First-principles data

## ordered In0.5Ga0.25Al0.25As (space group Pm)
DD-r2SCANH results
calculated largest energy gap near the Fermi level: 0.956 eV
calculated HOMO-LUMO gap: 0.956 eV

## CsAgS3 (space group C2/c), Br-for-S substitution (Br_S) (6-fold site), substituted fraction x = 1/24
OFR2 results
calculated largest energy gap near the Fermi level: 1.325 eV
calculated HOMO-LUMO gap: 0.000 eV

## KZnP (space group P63/mmc), Ge-for-P substitution (Ge_P), substituted fraction x = 1/8
HSE06 hybrid DFT results
remark: doubtful
calculated largest energy gap near the Fermi level: 1.004 eV
net spin magnetisation per cell: 0.000 μB
largest atomic spin magnetic moment: 0.000 μB

## trirutile-type NiTa2O6
B3PW91 results
calculated largest energy gap near the Fermi level: 4.331 eV
calculated HOMO-LUMO gap: 4.331 eV
largest atomic spin magnetic moment: 1.708 μB
experiment: ordered moment 1.93 μB (tri-rutile, for Ni, 2 K, neutron powder diffraction)

## Mg6Cd15Sb2Te19 (space group P1), long dopant–dopant distance
GGA-PBEsol results
calculated largest energy gap near the Fermi level: 0.711 eV
calculated HOMO-LUMO gap: 0.000 eV

## weissbergite (TlSbS2) (space group P-1), As substituting for S (site 4 of 4), 1 in 16
HSE06 hybrid DFT results
calculated largest energy gap near the Fermi level: 0.583 eV
calculated HOMO-LUMO gap: 0.269 eV
net spin magnetisation per cell: 1 μB
largest atomic spin magnetic moment: 0.304 μB
experiment: undoped TlSbS2 (P-1): band gap 1.67 eV (direct)

## CdZn5SeTe5 (space group P3m1), neutral Se on the Te site (Se_Te) (site 3 of 5), cell size N_atoms = 36
HSE06 hybrid DFT results
calculated largest energy gap near the Fermi level: 1.835 eV
calculated HOMO-LUMO gap: 1.835 eV

## CdHg2STe2 (space group Imm2), Ga-for-Hg substitution (Ga_Hg) (next to 4 Te), substituted fraction x = 1/10
HSE06 hybrid DFT results
calculated largest energy gap near the Fermi level: 0.248 eV
calculated HOMO-LUMO gap: 0.000 eV

## TiMnCoSn (space group F-43m)
HSE06 hybrid DFT results
calculated largest energy gap near the Fermi level: 0.982 eV
calculated HOMO-LUMO gap: 0.982 eV

## YMnGeO5 (space group P-1)
HSE06 hybrid DFT results
calculated largest energy gap near the Fermi level: 3.260 eV
calculated HOMO-LUMO gap: 3.260 eV
largest atomic spin magnetic moment: 3.436 μB

## In2STe2 (space group Fdd2)
DSH results
calculated largest energy gap near the Fermi level: 2.428 eV
calculated HOMO-LUMO gap: 2.428 eV

## Ca2SnO4 (space group Pbam), Pb-for-Sn substitution (Pb_Sn), substituted fraction x = 1/4
GGA-PBEsol results
calculated largest energy gap near the Fermi level: 2.340 eV
calculated HOMO-LUMO gap: 2.340 eV
experiment: undoped Ca2SnO4 (Pbam): band gap 5.05 eV